V2CrMoPt8 (Fmmm, orthorhombic)
functional: r²SCAN
remark: not the ground state; doubtful
magnetic moment: 0.04 μB/atom

BeZn3S4 (I-42m, tetragonal)
functional: PBEsol on HSE06 bands + SOC
electron mobility at 300 K (mean over directions): 357.8 cm²/(V s)
electron mobility at 300 K (in the basal plane): 363.6 cm²/(V s)
electron mobility at 300 K (along c): 346.2 cm²/(V s)
hole mobility at 300 K (mean over directions): 46.02 cm²/(V s)
hole mobility at 300 K (in the basal plane): 46.91 cm²/(V s)
hole mobility at 300 K (along c): 44.25 cm²/(V s)

K2Ca2IBr5 (P1)
functional: PET-OMat-S (machine-learned potential)
transverse speed of sound in a polycrystal: 1.273 km/s
elastic Debye temperature: 125.6 K

Rb2CaMgBi2 (P-4m2, tetragonal)
functional: LDA
formation energy: -0.71 eV/atom

RhPt3Zn4 (P4/mmm, tetragonal)
functional: vdW-DF-C09
volume: 13.8 Å³/atom

ordered Ba0.5Sr0.5Ni2 (Immm, orthorhombic)
functional: LDA
remark: doubtful: it includes the strain energy of another functional's geometry
formation energy: 0.07 eV/atom

Mn2FeGa (P4/mmm, tetragonal)
functional: r²SCAN
remark: doubtful: it relaxed to a cell whose proportions differ from the given one's by over 8%
magnetic moment: 2.31 μB/atom
experimental value: Mn2FeGa (tetragonal Heusler (D0_22-type), I4/mmm): saturation moment per atom 0.1775 μB (5 K, magnetometry)

Ti2Pt2GeSn (R3m)
functional: EV93
electron effective mass: 0.60 m_e

LiBSe2 (I-42d, tetragonal), at a pressure of 1.5 GPa
functional: GGA-PBEsol
static dielectric constant: 8.4

ordered Cs0.5K0.5H (R3m, rhombohedral)
functional: r²SCAN
static dielectric constant: 7.6

MgGa2SnN4 (I-42m, tetragonal)
functional: GLLB-SC
hole mass (harmonic mean over directions): 0.464 m_e

Au2ZnGeS3Te (Cm)
functional: r²SCAN
formation energy: -0.25 eV/atom

CoNiCu (I4mm, tetragonal)
functional: SevenNet-0 (machine-learned potential)
volume: 11.3 Å³/atom

Zr2TaRu6Sn3 (Cmmm, orthorhombic)
functional: mBEEF
remark: doubtful: it includes the strain energy of another functional's geometry
formation energy: -0.46 eV/atom

LiRuF6 (P312)
functional: GGA-PBEsol
largest spin moment on one atom: 1.716 μB

ordered Ba2Mg0.5Cd0.5 (P4/mmm, tetragonal)
functional: HSE
density of states within about 0.2 eV of the Fermi level: 0.991 states/eV per atom
shear modulus (Hill average): 9.39 GPa
Young's modulus (Hill average): 22.73 GPa
elastic constant C11: 28.15 GPa
elastic constant C12: 5.78 GPa
elastic constant C13: 7.61 GPa

SrPdCu2 (R-3m, rhombohedral)
functional: r²SCAN
resistivity times mean free path, ρλ (along c): 26.62 10⁻¹⁶ Ω m²

ferroelectric orthorhombic HfO2
functional: r2SCAN0
computed smallest direct gap: 7.443 eV
experimental value: HfO2 (monoclinic, P21/c): smallest direct gap 5.61 eV (powder, 300 K, diffuse reflectance)

MnCo5Pt2 (I4/mmm)
functional: WC
density of states within about 0.2 eV of the Fermi level: 1.231 states/eV per atom
spin polarisation near the Fermi level: -41.53 %
largest spin moment on one atom: 3.061 μB

ordered Hg0.75Zn0.25Se0.75Te0.25 (R3m, rhombohedral)
functional: HSE
formation energy: -0.41 eV/atom

hexagonal HfB2, (10-10) plane strained biaxially by +2.25%
functional: GGA-PBEsol
volume: 10.1 Å³/atom
experimental value: unstrained HfB2 (P6/mmm): volume 9.90 Å³/atom (diffraction)

Ti2WB2 (P4/mbm)
functional: r²SCAN
density: 8.708 g/cm³
mean distance to the nearest neighbour: 2.177 Å
lattice constant a: 6.019 Å
lattice constant c: 3.171 Å
mean distance from the Ti site to its 6 nearest neighbours: 2.395 Å

Rb2CdF6 (Fm-3m, cubic)
functional: GGA-PBEsol
remark: without LO-TO splitting
highest zone-center phonon: 464 cm-1

ZrRuRhGa (F-43m)
functional: HSE
Poisson's ratio (Hill average): 0.274
longitudinal speed of sound in a polycrystal: 6.039 km/s
transverse speed of sound in a polycrystal: 3.370 km/s
elastic Debye temperature: 450.7 K

MgZnSSe (P-4m2), +2% biaxial strain in the (001) plane
functional: r2SCAN+D4
lowest optical phonon at the zone centre (negative if imaginary): 59.37 cm⁻¹
mean electronic relative permittivity: 4.902
long-wavelength refractive index (mean over directions): 2.214
birefringence (extraordinary less ordinary index): -0.052

Ni3ZnAl2 (P4/mmm)
functional: r²SCAN
lattice constant a: 2.856 Å
lattice constant c: 8.592 Å
density: 7.000 g/cm³
mean distance to the nearest neighbour: 2.464 Å

ordered PbS0.5Te0.5 (Pmn21, orthorhombic)
functional: r2SCAN+rVV10
lowest optical phonon at the zone centre (negative if imaginary): 24.19 cm⁻¹

ordered Ta1.5Nb0.5Mo (P4/mmm, tetragonal)
functional: SCAN
density of states within about 0.2 eV of the Fermi level: 0.895 states/eV per atom

Mo2RhAl (Pmmm)
functional: HISS
density of states within about 0.2 eV of the Fermi level: 0.416 states/eV per atom
mean Fermi velocity: 5.752 10⁵ m/s

Al4PAs2Sb (P-42m)
functional: LDA
elastic constant C13: 55.35 GPa
elastic constant C33: 109.0 GPa
elastic constant C44: 50.57 GPa
Poisson's ratio (Hill average): 0.273
Vickers hardness (empirical estimate): 5.901 GPa
longitudinal speed of sound in a polycrystal: 5.835 km/s

SnGe (P3m1)
functional: GGA-PBEsol
density of states within about 0.2 eV of the Fermi level: 0.153 states/eV per atom

RuCu3Al4 (P4/mmm, tetragonal)
functional: GGA-PBEsol
elastic constant C33: 223.5 GPa
elastic constant C44: 103.7 GPa
Poisson's ratio (Hill average): 0.305
longitudinal speed of sound in a polycrystal: 6.129 km/s
transverse speed of sound in a polycrystal: 3.249 km/s
elastic Debye temperature: 459.9 K